Simulation summary

With r2SCAN+rVV10, we obtain for a neutral fluorine vacancy (V_F) in PbB2O3F2 (P31m, no. 157) (24-atom cell) a computed widest band gap in the vicinity of the Fermi level of 4.066 eV and a computed E_LUMO − E_HOMO of 0.395 eV. Calculations on a neutral indium vacancy (V_In) in InPO4 (indium orthophosphate) (I41/amd, no. 141) (36-atom cell) with DD-r2SCANH yield a computed widest band gap in the vicinity of the Fermi level of 2.942 eV, a computed E_LUMO − E_HOMO of 0.000 eV, a cell spin magnetic moment of 3 Bohr magnetons and a maximum spin magnetic moment on a single atom of 0.440 Bohr magnetons. In the lab, undoped InPO4 (Cmcm) shows a band gap of 3.8 eV. Calculations on wurtzite-stannite Cu2MgSiS4 with hybrid DFT (HSE06) yield a computed widest band gap in the vicinity of the Fermi level of 3.056 eV and a computed E_LUMO − E_HOMO of 3.056 eV. Experimentally, it has a band gap of 3.2 eV (orthorhombic). With DFT (r2SCAN), we obtain for Te substituting for Cl in a sheet of HfS2Cl2 (1 in 12) (remark: doubtful) a computed widest band gap in the vicinity of the Fermi level of 1.069 eV. Calculations on NbVO4 (C2/c, no. 15) with HISS yield a computed widest band gap in the vicinity of the Fermi level of 3.232 eV, a computed E_LUMO − E_HOMO of 3.232 eV and a maximum spin magnetic moment on a single atom of 1.642 Bohr magnetons. Calculations on M'-yttrium orthotantalate with GW (G0W0@HSE06) yield a computed widest band gap in the vicinity of the Fermi level of 6.339 eV and a computed E_LUMO − E_HOMO of 6.339 eV. In the lab, it shows an optical gap of 5.1 eV (at an unstated temperature, from absorption and luminescence, on a powder). Calculations on HfZr3O8 (I-42m) with DFT-PBEsol yield a computed widest band gap in the vicinity of the Fermi level of 4.132 eV and a computed E_LUMO − E_HOMO of 4.132 eV. With HSE06+D3(BJ), we obtain for a silicon-on-arsenic substitution (Si_As) in Bi4As2Se3 (P-3m1, no. 164) (1 in 8) a computed widest band gap in the vicinity of the Fermi level of 0.500 eV and a computed E_LUMO − E_HOMO of 0.000 eV. With hybrid DFT (HSE06), we obtain for a neutral bromine vacancy (V_Br) (2-fold site) in KBr3 (potassium tribromide) (R-3m, no. 166) (32-atom cell) a computed widest band gap in the vicinity of the Fermi level of 2.850 eV, a computed E_LUMO − E_HOMO of 0.159 eV, a cell spin magnetic moment of 1 Bohr magnetons and a maximum spin magnetic moment on a single atom of 0.397 Bohr magnetons. With hybrid DFT (HSE06), we obtain for a neutral selenium vacancy (V_Se) in Tl5Se2I (I4/mcm, no. 140) (32-atom cell) a computed widest band gap in the vicinity of the Fermi level of 0.756 eV and a computed E_LUMO − E_HOMO of 0.212 eV. Calculations on a two-dimensional (2D) nanosheet of GeAs2 (germanium diarsenide) with hybrid DFT (HSE06) yield a computed widest band gap in the vicinity of the Fermi level of 1.902 eV and a computed E_LUMO − E_HOMO of 1.902 eV. Calculations on SrGa2O4 (strontium gallate) (Ama2, no. 40) with hybrid DFT (HSE06) yield a computed widest band gap in the vicinity of the Fermi level of 4.528 eV and a computed E_LUMO − E_HOMO of 4.528 eV. When SrGa2O4 (phase not stated) is measured, the optical gap is 4.7 eV (optical absorption).